Cd2Zn2SeTe3 [R3m] by r²SCAN (remark: without LO-TO splitting) → highest-frequency Γ mode without LO–TO splitting 196 cm⁻¹
tin silicide (SnSi$_2$) [I$\bar{4}$m2, No. 119], biaxially strained by -2% in the (001) plane by DFT-LDA → theoretical band-gap energy 0.19 eV
TiTa2W5 [I4/mmm] by HSE → density of electronic states g(E) within roughly 0.2 eV on either side of the Fermi level 0.764 states/eV per atom
Ni-Cu-In-Sn compound Ni$_2$Cu$_2$InSn [I4mm, No. 107] by HSE → theoretical band-gap energy 0.00 eV
Ga$_3$B$_2$NAs$_4$ [R3m, No. 160] by HSE → density of electronic states g(E) within roughly 0.2 eV on either side of the Fermi level 0.036 states/eV per atom
Ta-V-Rh compound Ta$_2$VRh [P4/mmm, No. 123] by DFT-LDA → density of electronic states g(E) within roughly 0.2 eV on either side of the Fermi level 0.871 states/eV per atom, ⟨v$_F$⟩ 3.309 10⁵ m/s
Ga$_4$InAs$_2$Sb$_3$ [R3m, No. 160], ε_[0001] = +1.5%, uniaxial by MS-PBEl → density of electronic states g(E) within roughly 0.2 eV on either side of the Fermi level 0.026 states/eV per atom
Au-Zn compound AuZn$_5$ [P$\bar{6}$2m, No. 189] by MACE-MPA-0 (machine-learned potential) → heat of formation -0.10 eV atom⁻¹
TiV2Ir [P42/mmc] by r²SCAN → electrical resistivity at 300 K 29.2 μΩ cm
WZ InP, ε_[1$\bar{1}$00] = +0.75%, uniaxial by Vashishta (force field) → average volume per atom 25.9 Å³/atom; vs experiment: unstrained InP (F-43m): volume 25.41 Å³/atom (diffraction)
ordered LaAl$_{0.25}$Ga$_{0.75}$ [Cm, No. 8] by CHGNet 0.3.0 (machine-learned potential) (remark: doubtful: it relaxed to a cell whose proportions differ from the given one's by over 8%; without LO-TO splitting) → highest-frequency Γ mode without LO–TO splitting 177 cm⁻¹
iron zinc germanide (Fe$_6$ZnGe) [P4/mmm, No. 123], biaxially strained by +0.8% in the (001) plane by SevenNet-0 (machine-learned potential) → strain energy E$_s$ 0.605 meV atom⁻¹, average in-plane stress (tensile positive) 0.962 GPa
PtHfSSe$_3$ [Pm, No. 6] by rVV10 → VRH shear modulus G 21.50 GPa, isotropic Young's modulus in the Voigt–Reuss–Hill (VRH) scheme 54.67 GPa, ν$_H$ 0.271
molybdenum germanide (Mo$_2$Ge) [P$\bar{3}$m1, No. 164] by r²SCAN → basal-plane ρλ 6.869 10⁻¹⁶ Ω m², ρλ along the c-axis 5.467 10⁻¹⁶ Ω m²
cesium potassium indium iodide (Cs$_2$KInI$_4$) [P2/m, No. 10] by PET-OMat-S+D3(BJ) (machine-learned potential) → heat of formation -1.49 eV atom⁻¹
ordered Cd$_{0.25}$Hg$_{0.75}$O [Pm, No. 6], biaxially strained by -1% in the (010) plane by rVV10 → average volume per atom 16.1 Å³/atom
Cd2Ga2S5 [P-3m1] by DFT-LDA (remark: without LO-TO splitting) → highest-frequency Γ mode without LO–TO splitting 444 cm⁻¹
Ga$_2$S$_2$Se [Cc, No. 9] by HISS+SOC → theoretical direct gap E$_g$,dir 3.414 eV
Hg5SSe4 [I-4] by PET-OMat-S (machine-learned potential) → heat of formation -0.18 eV atom⁻¹
La3Ni2O6 [I4/mmm] by GGA-PBEsol → density of electronic states g(E) within roughly 0.4 eV on either side of the Fermi level 0.481 states/eV per atom
Zr-Ag-Al compound ZrAgAl [P$\bar{6}$m2, No. 187], ε_[0001] = -1.5%, uniaxial by r²SCAN → average volume per atom 18.5 Å³/atom
delafossite AlCuO$_2$ [R$\bar{3}$m, No. 166] by PET-OMat-S (machine-learned potential) → average volume per atom 10.2 Å³/atom; vs experiment: volume 10.04 Å³/atom (diffraction)
Ru-Cu-Ni-Al compound RuCuNiAl$_3$ [P3m1, No. 156] by r²SCAN → volumetric mass density 6.647 g/cm³, avg. NN distance r$_{NN}$ 2.513 Å, unit-cell parameter a 4.136 Å, unit cell dimension c 5.131 Å, average nearest-neighbor distance at the 8-coordinate Cu site 2.545 Å
Sr-Mg-Bi compound SrMg$_5$Bi$_4$ [P$\bar{3}$m1, No. 164] by r²SCAN → average volume per atom 29.9 Å³/atom
L12 GaFe$_3$, biaxially strained by +1% in the (001) plane by r²SCAN → total magnetic moment per atom 1.82 μ_B/atom
MnP-type NiSi [Pnma], -2% uniaxial strain along [100] by GFN1-xTB (tight binding) (remark: doubtful: it relaxed to a cell whose proportions differ from the given one's by over 8%) → strain energy E$_s$ 1.839 meV atom⁻¹, uniaxial stress (tension positive) -1.284 GPa
barium titanium nickel arsenide (BaTiNiAs$_2$) [I$\bar{4}$m2, No. 119] by GGA-PBEsol → average volume per atom 20.9 Å³/atom
magnesium vanadium germanide (MgVGe) [P4/nmm, No. 129] by DFT-LDA → density of electronic states g(E) within roughly 0.2 eV on either side of the Fermi level 0.509 states/eV per atom
La$_2$Ge$_2$Se [R$\bar{3}$m, No. 166] by HSE → heat of formation -1.36 eV atom⁻¹
CuAlCl4 [I-4] by HSE → heat of formation -1.34 eV atom⁻¹
LaSF [P6$_3$/mmc, No. 194] by r²SCAN → unit-cell parameter a 4.175 Å, unit cell dimension c 7.805 Å, volumetric mass density 5.355 g/cm³, avg. NN distance r$_{NN}$ 2.641 Å, mean bond length at the La site for 3-fold coordination 2.410 Å; vs experiment: LaSF (tetragonal PbFCl type, P4/nmm): density 5.581 g/cm³ (X-ray density)
Lu$_2$Si$_2$O$_7$ [Fd$\bar{3}$m, No. 227] by r²SCAN (remark: without LO-TO splitting) → highest-frequency Γ mode without LO–TO splitting 808 cm⁻¹